ordered FeGe₀.₅Si₀.₅ (110) surface (space group P4/mmm, no. 123), 5.9 Å film
functional: DFT (PBEsol)
net magnetic moment: 0.34 μB/atom

Hf₂FeSi₂ (hafnium iron silicide) (space group C2/m, no. 12)
functional: vdW-DF-cx
density of states within about 0.4 eV of the Fermi level: 0.563 states/eV per atom

ordered Ba₀.₅Sr₀.₅F, (11-20) slab, about 9 Å thick (on the ordered crystal's own axes), with Ra for the outermost Ba
functional: r2SCAN meta-GGA
work function: 2.18 eV

intermetallic Ca₄MgAg (space group P4/mmm, no. 123), Mg_{Ca}× (4-fold site), 24-atom cell
functional: DFT (PBEsol)
density of states within about 0.4 eV of the Fermi level: 0.881 states/eV per atom

In3AlAs4 (space group Pm), Ge substituting for Al (site 1 of 2), 1 in 4
functional: r2SCAN meta-GGA
remark: doubtful
substitution energy: 1.59 eV

Mn4FePtNi4 (space group P4mm)
functional: PET-OMat-S (machine-learned potential)
remark: doubtful: it relaxed to a cell whose proportions differ from the given one's by over 8%
formation energy: -0.05 eV/atom

CuInAl4O8 (space group F-43m), neutral O vacancy (next to 3 Al and 1 Cu), 28-atom cell
functional: HSE06 hybrid DFT
calculated widest gap near the Fermi level: 2.332 eV
calculated gap between filled and empty levels: 2.332 eV

ordered LaTa₀.₅Nb₀.₅O₄ (space group P2, no. 3)
functional: WC
calculated widest gap near the Fermi level: 3.417 eV
calculated gap between filled and empty levels: 3.417 eV

ordered Zr₀.₅Ti₀.₅Te₂ (space group P2/m, no. 10), Sn_{Ti}, 1 in 4
functional: rVV10
density of states within about 0.4 eV of the Fermi level: 0.432 states/eV per atom

intermetallic Sr₃Ca₂Al₅Sn (space group P-6m2, no. 187)
functional: WC
remark: doubtful: it includes the strain energy of another functional's geometry
formation energy: -0.36 eV/atom

intermetallic TaRu, (010) slab, about 10 Å thick, with Ni for the outermost Ru
functional: DFT (PBEsol)
mean distance to the nearest neighbour: 2.629 Å
height between the outermost atoms: 9.210 Å
distance from a replaced site to the nearest atom of the rest of the film: 2.558 Å

Y₃Sc₄N₇ (yttrium scandium nitride) (space group Imm2, no. 44), Si_{N} (site 3 of 7), 1 in 14
functional: DD-PBE0
remark: doubtful: the moment doesn't fit the electron count, so bands are partly filled on this k-mesh
calculated gap between filled and empty levels: 0.000 eV
net spin moment of the cell: 0.748 μB
largest spin moment on one atom: 0.135 μB

scheelite-type UGeO₄
functional: MVS
remark: doubtful
calculated band gap: 0.00 eV

FrLuS₂ (francium lutetium sulfide) (space group P6₃/mmc, no. 194), (11-20) slab, 6.0 Å film
functional: HSE06 hybrid DFT
electron affinity: 1.60 eV

ThNF (10-10) surface (space group R-3m, no. 166), 3.4 Å film
functional: sX-LDA
calculated smallest direct gap: 1.774 eV
measured: bulk ThNF (R-3m): band gap 3.0 eV (approximate experimental value)

CoSe (cobalt selenide) (space group R3m, no. 160)
functional: r2SCAN+SOC
density of states within about 0.4 eV of the Fermi level: 0.675 states/eV per atom